Benchmark for Pr2W2O9 (P21/c)

### Volume
| source | value | notes |
|---|---|---|
| HSE06 | 13.06 Å³/atom | calculated |
| r²SCAN | 13.07 Å³/atom | calculated |
| experiment | 12.95 Å³/atom | diffraction |

### Density
| source | value | notes |
|---|---|---|
| HSE06 | 7.76 g/cm³ | calculated |
| experiment | 7.81 g/cm³ | X-ray density |
| experiment | 7690 kg/m³, or 7.69 g/cm³ | - |